Calculated properties

* anti-NiAs-type niobium(III) nitride, biaxial ε∥ = +0.5%, (0001) plane: DFT (PBEsol) lowest q = 0 optical phonon frequency ν_opt (minus sign if imaginary) 170.9 cm-1
* PtS2, sheet: DFT (PBE) calculated minimum direct energy gap 1.861 eV
* tetragonal CaCu2O2 [I41/amd, no. 141], +0.8% [110] uniaxial strain: MACE-MPA-0 (machine-learned potential) energy difference ΔE with respect to the unstrained lattice 0.161 meV atom⁻¹, σ (uniaxial, tension positive) 0.474 GPa
* hexagonal Al3P3N8 [P-6, no. 174]: DFT (PBEsol) (remark: doubtful) reciprocal of the direction-averaged inverse hole effective mass 0.883 m_e
* monoclinic W4S5Se3 [Pm, no. 6], biaxial ε∥ = +1%, (001) plane: HSE06@PBE calculated minimum direct energy gap 1.795 eV
* B2 ZrCu: DFT (PBE) density of states N(E) averaged over approximately EF ± 0.2 eV 1.423 states/eV per atom, average vF 2.876 10⁵ m/s
* KLiNb2O6 [R3m], R3m order with 40% unlike pairs: r2SCAN meta-GGA calculated energy band gap 2.49 eV
* GeSi2N4 [Pm]: DFT-LDA (remark: doubtful: it includes the strain energy of another functional's geometry) formation enthalpy -1.03 eV atom⁻¹
* rhombohedral InGaPAs [R3m, no. 160], biaxially strained by +1.5% in the (0001) plane, cell otherwise fixed: DFT (PBE) (remark: without LO-TO splitting) maximum zone-center phonon frequency (no LO-TO splitting) 315 cm-1
* ferroelectric LiNbO3 [R3c]: PET-MAD-S 1.6 (machine-learned potential) cell volume per atom 10.5 Å3/atom [expt.: volume = 10.61 Å³/atom (293 K, diffraction)]
* tetragonal In2PAs [P-4m2, no. 115], +1% [100] uniaxial strain: GFN1-xTB (tight binding) energy difference ΔE with respect to the unstrained lattice 0.467 meV atom⁻¹, σ (uniaxial, tension positive) 0.555 GPa
* cubic RbBiO3 [Pm-3m, no. 221]: PW91 density of states N(E) averaged over approximately EF ± 0.2 eV 0.479 states/eV per atom
* HgZnS2 [Cm], -1.5% uniaxial strain along [010]: SCAN CBM effective mass 0.10 m_e
* orthorhombic PtCu3Al8 [C222, no. 21], biaxial ε∥ = +1.5%, (001) plane: DFT (PBEsol) density of states N(E) averaged over approximately EF ± 0.4 eV 0.392 states/eV per atom, energy difference ΔE with respect to the unstrained lattice 3.511 meV atom⁻¹, average of the two in-plane principal stresses (tension taken as positive) 2.382 GPa
* HfTi3N4 [Cmmm], +0.75% shear strain between [100] and [010]: r2SCAN meta-GGA density of states N(E) averaged over approximately EF ± 0.2 eV 0.407 states/eV per atom, energy difference ΔE with respect to the unstrained lattice 0.296 meV atom⁻¹, τ_shear 1.238 GPa
* orthorhombic Sr2BiTaO6 [Amm2, no. 38], pressurized to 4.5 GPa: DFT (PBEsol) lattice parameter a 8.049 Å, unit cell dimension c 6.062 Å, density 7.223 g/cc, average nearest-neighbour interatomic distance 2.077 Å, shortest Bi–X distance (X in the first shell) 2.196 Å, relative change in volume ΔV/V0 -8.199 %